DFT results

ScSeTe (Cm) was studied in LDA, where its energy of formation equals -1.24 eV/atom.

Within SG4, C₄Si₂TiW (P3m1) is found to have an energy of formation of 0.07 eV/atom.

As₂GaIn₄P₃ (Imm2) (on the lattice of In4GaP3Sb2) was studied in HSE06, where its theoretical smallest direct gap equals 0.391 eV.

Experimentally, unstrained AlAs (F-43m) has a volume of 22.67 Å³/atom (diffraction). zinc-blende AlAs (F-43m) (+0.5% biaxial strain in the (111) plane) was studied in GFN1-xTB (tight binding), where its volume equals 21.8 Å³/atom.

Within PBEsol, Al₃AsBi₃In (Amm2) (remark: without LO-TO splitting) is found to have a top optical phonon of 317 cm-1.

Within r2SCAN, SrY3Zn2 (P4/mmm) (on the lattice of SrCa3Zn2) is found to have a phonon-limited resistivity at 300 K of 98.1 μΩ cm.

Al₂As₆GaIn₃ (P3m1) was studied in PBEsol, where its elastic constant C44 equals 25.22 GPa, its Poisson's ratio (Hill average) equals 0.286, its Vickers hardness (empirical estimate) equals 4.627 GPa, its longitudinal speed of sound in a polycrystal equals 4.525 km/s, its transverse speed of sound in a polycrystal equals 2.476 km/s and its elastic Debye temperature equals 279.6 K.

In the lab, Al0.5In0.5N (alloy, wurtzite, P63mc) shows an optical gap of 2.56 eV (film, sputtered on sapphire, degenerate n-type 10^20-10^21 cm-3, Burstein-Moss shifted). AlInN₂ (Pmn2₁) was studied in HSE06, where its theoretical band gap equals 2.21 eV.